First-principles data

In5As4Sb (R3m, rhombohedral), under 2 GPa pressure by r²SCAN0 => mean atomic volume 28 Å^3/atom
K2NiF4-type Ba2PbO4 by PET-OMAD-S (machine-learned potential) => mean atomic volume 18 Å^3/atom; vs experimental value: volume 17.53 Å³/atom (diffraction)
Au2ZnSnSeTe3 (Cm, monoclinic) by HISS => mean atomic volume 30 Å^3/atom
CsRbThPbS4 (P2/m, monoclinic) by mBEEF => mean atomic volume 32 Å^3/atom
K2GeCl6 (I4/m) by r2SCAN meta-GGA => mean atomic volume 26 Å^3/atom
In3Ga3S3TeSe2 (P31m, trigonal) by r²SCAN+D3(BJ) => mean atomic volume 27 Å^3/atom
LN-type ZnSnO3 by r2SCAN meta-GGA => mean atomic volume 11 Å^3/atom
Sr2CuO2Cl (R-3m, rhombohedral) by r2SCAN meta-GGA => mean atomic volume 21 Å^3/atom; vs experimental value: Sr2CuO2Cl (P3121): volume 21.34 Å³/atom (diffraction)
Zn5MgS6 (C2/m, monoclinic) by SevenNet-0 (machine-learned potential) => mean atomic volume 17 Å^3/atom
MoPt6Zn (P4/mmm, tetragonal) by r²SCAN+rVV10 => mean atomic volume 15 Å^3/atom
ThO2 (Fm-3m), at 12 GPa by DFT (PBEsol) => mean atomic volume 14 Å^3/atom; vs experimental value: ThO2 (Fm-3m) at ambient pressure: volume 14.57 Å³/atom (diffraction)
stannite Cu2ZnGeTe4, -0.75% [100] uniaxial strain by PET-MAD-S 1.6 (machine-learned potential) => mean atomic volume 27 Å^3/atom